formula  space group  case  experiment  theory  result
cubic Hf1 Mg1 Pt1 Zn1  F-43m  +0.75% biaxial strain in the (001) plane  -  HSE06  calculated bandgap 0.0 eV
tetragonal Ge2 Si1  I4_1/amd  +2% biaxial strain in the (110) plane, other dimensions held  -  PBEsol  energy difference ΔE with respect to the unstrained lattice 9.192 meV per atom; mean biaxial stress (tension positive) 3.275 GPa
tetragonal Pt1 Ti1 Zr1  I4mm  -  -  r2SCAN  bulk resistivity × MFP, basal plane 11.00 10⁻¹⁶ Ω m²; ρλ product along [001] 15.53 10⁻¹⁶ Ω m²
monoclinic Cl1 Hf1 S2 Tl1  P2_1/m  -  -  HSE06  mean nearest-neighbour (NN) distance of hafnium for a coordination number of 6 2.539 Å
Sr2AgAl  Amm2  -  -  r2SCAN+D3(BJ)  average volume per atom 32 Å3/atom
hexagonal Al1 Pt1 Sc1  P-62m  -  -  r2SCAN  ρ 8.468 g/cc; mean NN distance 2.675 Å; average of the 10 shortest interatomic distances from the Al site 2.887 Å
chalcostibite CuSbS2  Pnma  -2.4% biaxial strain in the (100) plane  unstrained CuSbS2 (Pnma): volume 20.70 Å³/atom (diffraction)  PET-OMat-S+D3(BJ) (machine-learned potential)  average volume per atom 19 Å3/atom
CsCl-type SrTe  Pm-3m  -  -  RPA@r2SCAN  energy relative to the rock-salt phase 253.2 meV per atom
2H-SiC  P6_3mc  +4.5% shear strain between [1-100] and [0001]  unstrained SiC (4H, P63mc): thermal conductivity 345 W/(m K) (single crystal, along c, 300 K, semi-insulating); unstrained SiC (6H, P63mc): thermal conductivity 490 W/(m K) (single crystal, in the basal plane, 300 K, high purity); unstrained SiC (phase not stated): thermal conductivity 4.9 W/(cm K) (300 K)  r2SCAN  lowest zone-centre optic mode frequency (negative when imaginary) 270.9 cm^-1; average lattice thermal conductivity at room temperature 455.4 W m⁻¹ K⁻¹; basal-plane (⊥ c) lattice thermal conductivity at room temperature 481.0 W m⁻¹ K⁻¹; κph ∥ c at room temperature 404.0 W m⁻¹ K⁻¹; directionally averaged lattice thermal conductivity at room temperature without isotope scattering 513.5 W m⁻¹ K⁻¹
triclinic Ge1 I4 Si3 Te4  P1  -2.25% biaxial strain in the (010) plane, other dimensions held  -  rVV10  lowest zone-centre optic mode frequency (negative when imaginary) 33.53 cm^-1
tetragonal Cr1 Ir6 Ti1  P4/mmm  -  -  revTPSS  density of states within about 0.4 eV of the Fermi energy 0.743 states/eV per atom; spin polarization near the Fermi level 28.35 %; highest spin moment of any atom 1.533 μB
Al3GaN2P2  Cmm2  -  -  HISS  frequency of the highest optical mode at Γ in the computed cell 573.2 cm^-1